Sr2Cu2NiO2S2 (I4/mmm): theory against experiment

### Volume
| source | value | notes |
|---|---|---|
| DFT (r2SCAN) | 15.44 Å³/atom | calculated |
| lab | 15.51 Å³/atom | diffraction |